DFT results

Task: estimate the DFT (r2SCAN) result for zinc blende SnC.
Answer: volume 16.2 Å³/atom

Task: estimate the DFT-PBEsol result for AuKS (space group Cmcm, no. 63).
Answer: volume 26.9 Å³/atom
As measured, AuKS (Cmcm) has a volume of 26.89 Å³/atom (diffraction).